We ran DFT (PBE) on MnSe (R-3m, no. 166) and found that its volume per atom is 19.7 A^3/atom. Experiment gives MnSe (P63mc) a volume of 24.70 Å³/atom (diffraction).
We ran PET-OMAD-S (machine-learned potential) on ordered InP0.875As0.125 (Cm, no. 8) and found that its volume per atom is 25.9 A^3/atom.
When ordered Sn0.8Ge0.2Se0.2Te0.8 (R3m, no. 160) (+2.4% (0001) biaxial strain) is calculated with DFT (PBEsol), the volume per atom is 29.8 A^3/atom.
When ordered Hf0.25Zr0.75O2 (Pmm2, no. 25) (-1% strain applied along the [010] axis) is calculated with PET-MAD-S 1.6 (machine-learned potential), the volume per atom is 11.2 A^3/atom.
We ran DFT (r2SCAN) on TaNbCN (Pm, no. 6) (+3% strain applied along the [100] axis) and found that its volume per atom is 13.7 A^3/atom.
We ran DFT (PBE) on SrZnTe2 (P3m1) (at 0.5 GPa) and found that its volume per atom is 38.9 A^3/atom.
When Sc6HgAlC2 (P4/mmm, no. 123) is calculated with DFT (PBEsol), the volume per atom is 17.9 A^3/atom.
When TiPtSe4 (P2/m, no. 10) is calculated with rVV10, the volume per atom is 22.6 A^3/atom.